* BiAlBr6 (space group R-3): hybrid DFT (HSE06) calculated bandgap energy 3.2 eV
* MgRu2CoC (space group P4/mmm): MS2 average DOS within approximately ±0.2 eV of the Fermi level 0.556 states/eV per atom
* Ge1 O2 (space group #61): DFT (PBEsol) hole effective mass (harmonic mean over directions) 4.105 m0
* Ga1 S1 Se1 Tl1 (space group #186), under uniaxial strain of +1.2% in the [11-20] direction: HSE06+D3 calculated bandgap energy 0.9 eV
* Pt3 Sn1 Te8 (space group #10): DFT (r2SCAN) mean atomic volume 28 A^3/atom
* Cs1 Na1 S2 Zn1 (space group #15), under uniaxial strain of +3% in the [100] direction: hybrid DFT (HSE06) d_max from S to its first coordination shell 2.419 angstrom, average lateral strain -1.101 %
* Fe1 Ga1 Mn1 (space group #62): PBEsol+DMFT largest long-lived d-shell local moment in the paramagnetic state 2.726 μB, largest instantaneous d-electron local moment 3.117 μB
* Ga1 Mn1 Nb1 Ru1 (space group #216): DFT (PBEsol) a-axis lattice constant 6.035 angstrom, ρ 9.627 g cm⁻³, average distance from each atom to its closest neighbor 2.613 angstrom, distance from niobium to the closest atom in its first coordination shell 2.613 angstrom, d_max from Nb to its first coordination shell 2.613 angstrom
* P1 Sb2 Sc4 Te1 (space group #123): PET-OMAD-S (machine-learned potential) bulk modulus B 78 GPa
* C14N2H6SeS (space group P1): r2SCAN+D3(BJ) a-axis lattice constant 3.836 angstrom, lattice constant b 5.881 angstrom, cell length c 12.29 angstrom, ρ 1.908 g cm⁻³, average distance from each atom to its closest neighbor 1.254 angstrom
* Ag1 Ba1 P1 S4 (space group #82): BLYP (remark: doubtful: it includes the strain energy of another functional's geometry) E_f -0.8 eV atom⁻¹
* L12 Fe₃Ga, under uniaxial strain of +1.5% in the [111] direction: optPBE-vdW mean atomic volume 12 A^3/atom [observed: unstrained Fe3Ga (Pm-3m): volume 12.45 Å³/atom (diffraction)]
* In8As7Sb (space group P-4m2), +3.6% biaxial strain in the (001) plane: DFT (r2SCAN) a-axis lattice constant 9.043 angstrom, cell length c 5.902 angstrom, ρ 5.383 g cm⁻³, average distance from each atom to its closest neighbor 2.682 angstrom, distance from arsenic to the closest atom in its first coordination shell 2.667 angstrom, d_max from As to its first coordination shell 2.704 angstrom
* NbAgCu4 (space group F-43m): HISS Poisson's ratio (Hill) 0.297, polycrystalline longitudinal sound velocity 5.155 km s⁻¹, transverse acoustic velocity vT in polycrystalline form 2.768 km s⁻¹, Debye temperature ΘD from the average sound velocity 386.8 K
* GaAl2PAs2 (space group Imm2): PET-OMat-S+D3(BJ) (machine-learned potential) mean atomic volume 22 A^3/atom
* Ni1 Si2 Ti1 V2 (space group #166): PET-OMat-S (machine-learned potential) bulk modulus B 125 GPa
* Hg1 Pb2 S1 Se2 (space group #36): DFT (PBEsol) ρ 8.217 g cm⁻³, average distance from each atom to its closest neighbor 2.688 angstrom, a-axis lattice constant 17.07 angstrom, lattice constant b 6.143 angstrom, cell length c 6.207 angstrom, ⟨d⟩ from the Pb site to its 4 NNs 2.960 angstrom
* Co1 Fe4 Pd1 (space group #123): DFT (r2SCAN) magnetization M 2.3 μ_B/atom
* Ca3Fe2O5F2 (space group I4/mmm): MACE-MPA-0 (machine-learned potential) bulk modulus B 118 GPa
* Nb4SnC3 (space group P63/mmc): DFT (LDA) average DOS within approximately ±0.4 eV of the Fermi level 0.415 states/eV per atom
* In1 Mn2 O7 Y1 (space group #74): HSEsol calculated bandgap energy 2.7 eV
* IrAl2 (space group Fm-3m), +2% uniaxial strain along [111]: r2SCAN-L average DOS within approximately ±0.2 eV of the Fermi level 0.424 states/eV per atom, ⟨vF⟩ 8.375 10⁵ m/s, E(ε) − E(0) 2.322 meV atom⁻¹, uniaxial stress σ (positive in tension) 2.406 GPa
* Cu4 Ge2 Pd5 Sb1 (space group #156): DFT (PBEsol) average DOS within approximately ±0.4 eV of the Fermi level 0.345 states/eV per atom
* In1 Ni2 Ta1 (space group #123), in the AlTaNi₂ lattice: PET-OMat-S (machine-learned potential) bulk modulus B 274 GPa